DFT results

## Pb2SnO6 (P-31m)
r2SCAN+rVV10 results
theoretical E_gap: 1.0 eV

## Ag3BO3 (R32, rhombohedral)
HSE06 hybrid DFT results
theoretical E_gap: 0.0 eV

## Ba2SrSb2 (Pnma, orthorhombic)
r2SCAN meta-GGA results
theoretical E_gap: 0.9 eV

## Pr4Zn2P2O5 (R-3m, rhombohedral)
HSE06 hybrid DFT results
remark: 4f levels left out
theoretical E_gap: 2.0 eV

## BeAl2As2I2 (P-42_1m, tetragonal)
HSE06+D3 results
theoretical E_gap: 2.7 eV

## orthorhombic CaHfO3
DD-r2SCANH with spin-orbit coupling results
theoretical E_gap: 7.2 eV

## SrGeCl4 (P2_1, monoclinic)
HSE06 hybrid DFT results
theoretical E_gap: 4.5 eV

## Hg3S2F2 (I2_13, cubic)
HSE06 hybrid DFT results
theoretical E_gap: 3.2 eV

## K2PdCl4 (P4/mmm)
HSE06 hybrid DFT results
theoretical E_gap: 3.1 eV
measured: optical gap 1.83 eV (single crystal, 8 K, optical absorption)

## Ag4TiS4 (I-42m, tetragonal)
HSE06 hybrid DFT results
theoretical E_gap: 1.8 eV

## Ba5Bi3 (P6_3/mcm, hexagonal)
DFT (PBE) results
theoretical E_gap: 0.0 eV

## SnTa2O6 (C2/c)
r2SCAN meta-GGA results
theoretical E_gap: 2.5 eV

## wurtzite SiC
HSE06 hybrid DFT results
theoretical E_gap: 3.1 eV
measured: band gap 3.2 eV (2H)

## Ruddlesden–Popper Cs3Cd2Cl7
HSE06 hybrid DFT results
theoretical E_gap: 3.8 eV
measured: Cs3Cd2Cl7 (Ruddlesden-Popper n=2, I4/mmm): optical gap 4.7 eV (nanostructure, diffuse reflectance UV-vis)

## LaAgSi (I4_1md, tetragonal)
r2SCAN+rVV10 results
theoretical E_gap: 0.0 eV

## BeNiF6 (P-1, triclinic)
r2SCAN+rVV10 results
theoretical E_gap: 1.2 eV

## Sc2O2S (P-3m1)
HSE06 hybrid DFT results
theoretical E_gap: 3.2 eV

## Sc2Mo3O12 (Pbcn)
HSE06 hybrid DFT results
theoretical E_gap: 5.1 eV

## Nd3BiO4Cl4 (Pmm2, orthorhombic)
HSE06 hybrid DFT results
remark: 4f levels left out
theoretical E_gap: 4.9 eV

## PbSbO2I (I4mm, tetragonal)
HSE06 hybrid DFT results
theoretical E_gap: 2.2 eV
measured: PbSbO2I (alloy, I4/mmm): band gap 2.48 eV (UV/Vis diffuse reflectance)

## beta-TaON (P2_1/c, monoclinic)
HSE06 hybrid DFT results
theoretical E_gap: 3.1 eV
measured: band gap 2.5 eV

## Ba2Be3B2O8 (R32, rhombohedral)
GW (G0W0@r2SCAN) results
theoretical E_gap: 7.3 eV

## BaCdZnO3 (C2/m, monoclinic)
HSE06 hybrid DFT results
theoretical E_gap: 2.3 eV

## Lu3Ga5O12 (Ia-3d)
HSE06 hybrid DFT results
theoretical E_gap: 5.2 eV
measured: optical gap 5.53 eV (295 K, absorption onset)